Simulation summary

## NaTe (space group C2/m)
HSE06 hybrid DFT results
average volume per atom: 30.7 Å³ per atom

## Li<sub>3</sub>In (space group Fm-3m), external pressure of 3 GPa
r2SCAN+D3(BJ) results
average volume per atom: 16.0 Å³ per atom

## B8 aluminum phosphide
HSE12s results
average volume per atom: 15.8 Å³ per atom

## NaLi2N9 (space group C2/m)
DFT (PBEsol) results
average volume per atom: 11.9 Å³ per atom

## LuLi<sub>5</sub>F<sub>8</sub> (space group I-4m2)
r2SCAN meta-GGA results
average volume per atom: 9.7 Å³ per atom

## KZrF5 (space group Immm), -0.5% biaxial strain in the (001) plane
PET-MAD-S 1.6 (machine-learned potential) results
average volume per atom: 19.9 Å³ per atom
observed: unstrained KZrF5 (P-1): volume = 13.64 Å³/atom (293 K, diffraction)

## Mg3Sc6Hf2Ti (space group Cmmm)
DFT (PBEsol) results
remark: doubtful: it relaxed to a cell whose proportions differ from the given one's by over 8%
average volume per atom: 22.2 Å³ per atom

## BaCuZn2 (space group R-3m)
HISS+SOC results
average volume per atom: 24.5 Å³ per atom

## ZrWCoSi<sub>2</sub> (space group I-4m2), (110) in-plane biaxial strain of +3%
DFT (PBEsol) results
average volume per atom: 15.5 Å³ per atom

## LiCo<sub>2</sub>Si (space group Fm-3m)
DFT (PBEsol) results
average volume per atom: 9.8 Å³ per atom

## NaFeO<sub>6</sub>I (space group P312)
r2SCAN meta-GGA results
average volume per atom: 12.3 Å³ per atom

## ZrPdP (space group P-62m)
r2SCAN meta-GGA results
average volume per atom: 16.0 Å³ per atom